Calculated properties

PbMg3Se2Te2 in Pm, on the lattice of PbCd3Se2Te2 by HSE06@PBE -> calculated E_gap 1.96 eV
CaCuO₂ in P4/mmm, +3.6% (001) biaxial strain, out-of-plane dimension fixed by r2SCAN -> calculated E_gap 0.00 eV [measured: unstrained CaCuO2 (P4/mmm): band gap = 1.5 eV]
HfSnGe₂O₈ in Cmm2, (001) in-plane biaxial strain of +2.25% by LDA -> calculated E_gap 1.76 eV
NaAgB₂Se₄ in I422 by WC -> calculated E_gap 0.60 eV
tetragonal Ruddlesden-Popper Sr3Hf2O7 in I4/mmm by mBJ -> calculated E_gap 5.09 eV
La2TaNbO8 in P2, -0.5% uniaxial strain along [001] by PBE0 -> calculated E_gap 5.82 eV
ordered ZnGe₀.₅Si₀.₅N₂ in P2₁ by HSE06@PBE -> calculated E_gap 4.36 eV
Ni₂InBi in Pmn2₁, +3.6% uniaxial strain parallel to [010] by PBE -> calculated E_gap 0.00 eV
InAlP2 in P3m1 by PBE+D3(BJ) -> calculated E_gap 1.49 eV [measured: Al0.5In0.5P (alloy, F-43m): smallest direct gap = 2.69 eV (film, 5 K)]
Au₂In in Amm2 by PBE -> calculated E_gap 0.00 eV
Ba2PbTiO6 in Pmm2, -3.6% uniaxial strain along [100], other dimensions held by r2SCAN -> calculated E_gap 0.81 eV
Ti2SSe3 in P3m1 by HSE03 -> calculated E_gap 0.00 eV
Ga3Al2N5 in R3m, +1.5% biaxial strain in the (0001) plane, other dimensions held by r²SCAN+rVV10 -> calculated E_gap 2.60 eV [measured: Al0.4Ga0.6N (alloy, wurtzite, P63mc): band gap = 4.22 eV (film, 295 K, optical transmission)]
HgTiPt2 in Fm-3m by r2SCAN -> calculated E_gap 0.00 eV
cubic SrTiO3 in Pm-3m by HSE06 -> calculated E_gap 3.24 eV [measured: band gap = 3.2 eV (powder, photoelectrochemical photocurrent spectrum)]
rock-salt GeTe by PBE0 -> calculated E_gap 0.84 eV [measured: GeTe (R3m): optical gap = 0.8 eV (crystalline, approximate absorption edge, probably Burstein-shifted above the true gap)]